| formula | space group | system | theory | remark | result | experiment |
|---|---|---|---|---|---|---|
| Sr3Au2 | R-3 | Ga substituting for Au, 1 in 12 | r²SCAN | - | lattice constant a 9.694 Å; lattice constant c 18.48 Å; mean distance from the doped site to its 9 nearest neighbours 3.312 Å; change in volume per atom 0.482 % | - |
| Ag4Al7Ca3 | #2 | neutral Al vacancy (10-fold site), 28-atom cell | r²SCAN | - | mean outward shift of the defect site's first shell of neighbours -0.038 Å; largest shift of a host atom 0.156 Å | - |
| Mg6S5Se | #12 | - | HSE06 | - | theoretical smallest direct gap 3.630 eV | - |
| Au2Ba3Ge4 | #12 | neutral Ge-on-Au antisite defect, 27-atom cell, from the pure elements | PET-OMat-S (machine-learned potential) | - | formation energy 0.39 eV | - |
| Ag3PdSb4Sr2 | #115 | - | HSE06 | - | density of states within about 0.4 eV of the Fermi level 0.320 states/eV per atom | - |
| AlSc2Se | #166 | - | LDA | - | theoretical band gap 0.00 eV | - |
| AgAu2(001) surface | #139 | 12.3 Å film | optB86b-vdW | - | work function 5.20 eV | - |
| CuLa2Pt4Si3 | #21 | neutral Si vacancy (5-fold site), 40-atom cell | r²SCAN | - | density of states within about 0.4 eV of the Fermi level 0.485 states/eV per atom | - |
| HfScZn3Zr | #139 | - | HSE06 | - | formation energy -0.29 eV per atom | - |
| Hf3Zr7Ga3Sb3 | P-62m | neutral Hf-on-Zr antisite (15-fold site), 32-atom cell | PBEsol | - | density of states within about 0.4 eV of the Fermi level 0.603 states/eV per atom | - |
| AuCNS | #15 | - | HSEsol | - | theoretical band gap 3.35 eV | - |
| CaInMg | #157 | neutral In vacancy (next to 3 Ca and 6 Mg), 27-atom cell, from the pure elements | PET-OMat-S (machine-learned potential) | - | formation energy 1.29 eV | - |
| Mn12Th | #139 | Fe replacing Mn (14-fold site), 1 in 24 | PBEsol | doubtful: the cells may be in different spin or electronic states, so their differences needn't come from the stated change | mean distance from the doped site to its nearest neighbour 2.284 Å; change in volume per atom 0.266 % | - |
| O1-nickel(IV) oxide | #164 | Te replacing Ni, 1 in 9 | r2SCAN+D3(BJ) | - | lattice constant a 2.830 Å; mean distance from the doped site to its 6 nearest neighbours 1.935 Å | - |
| AgCa3Pd2 | #123 | neutral Ag vacancy, 24-atom cell, from the pure elements | r²SCAN | - | formation energy 0.64 eV | - |
| Al3NP2 | #156 | neutral N vacancy (4-fold site), 36-atom cell, from the pure elements | r²SCAN | - | formation energy 3.61 eV | - |
| Hf6MnZn5(001) surface | #71 | 13.7 Å film | r2SCAN+rVV10 | - | surface energy 2.15 J/m² | - |
| NiSb3Ti5 | #193 | Hf replacing Ti (8-fold site), 1 in 20 | PBEsol | - | substitution energy 0.31 eV | - |
| KNaEuNbO5 | P4/nmm | (100) surface, 5.6 Å film | PBEsol | - | net magnetic moment 0.67 μB per atom | - |
| GaPtSr | #194 | Hg replacing Ga, 1 in 8 | r2SCAN-L | doubtful: it includes the strain energy of another functional's geometry | substitution energy 0.64 eV | - |
| As5HfLa4 | #79 | Sn replacing As (next to 2 Hf and 4 La), 1 in 15 | r²SCAN | - | substitution energy 2.08 eV | - |
| ordered PbS0.75Te0.25 | #38 | Br replacing Te, 1 in 4 | PBEsol | - | lattice constant a 4.243 Å; lattice constant b 12.08 Å; lattice constant c 8.589 Å; mean distance from the doped site to its 6 nearest neighbours 3.155 Å; change in volume per atom -0.576 % | - |
| Bi2PbSeTe3 | #6 | - | HSE06 | doubtful: it includes the strain energy of another functional's geometry | energy of mixing from PbBi2Te4 and PbBi2Se4 in the R-3m structure 9.987 meV/atom | - |
| H2PdZr2(100) surface | #139 | 7.9 Å film | PBEsol | - | density of states within about 0.2 eV of the Fermi level 0.832 states/eV per atom | - |
| Ti5In2Bi | I4/mmm | (100) surface, 6.3 Å film | r²SCAN | - | density of states within about 0.2 eV of the Fermi level 1.189 states/eV per atom | - |
| BaGeO6Os | #149 | neutral Cu interstitial defect, 27-atom cell | LDA+U | doubtful: the moment doesn't fit the electron count, so bands are partly filled on this k-mesh | net spin moment of the cell 3.419 μB; largest spin moment on one atom 0.871 μB | - |
| PbSe2Sn2Te(11-20) surface | #156 | 4.3 Å film | HISS+SOC | doubtful: it includes the strain energy of another functional's geometry | surface energy 0.12 J/m² | - |
| AsAu3H3La3P2 | #146 | - | PBEsol | doubtful: the gap is so narrow that the bands may be inverted | hole mass (harmonic mean over directions) 0.097 m_e | - |
| Bi2GeSnTe5 | #160 | neutral Ge vacancy, 36-atom cell, from the pure elements | LDA | doubtful: it includes the strain energy of another functional's geometry | formation energy 1.69 eV | - |
| dibismuth tritelluride | #62 | - | r2SCAN+rVV10 | doubtful: it includes the strain energy of another functional's geometry | formation energy -0.22 eV per atom | Bi2Te3 (R-3m): formation enthalpy = -79.21 kJ/mol (powder, 298 K, EMF of concentration cells) |
| FeIr4Zn | - | (110)-cut slab, about 8 Å thick, with Mn for the outermost Fe | BEEF-vdW | - | work function 5.32 eV | - |
| B2MnO6Sr | #148 | neutral interstitial Mn, 40-atom cell, from the pure elements | SCAN+rVV10 | doubtful: it includes the strain energy of another functional's geometry | formation energy 1.45 eV | - |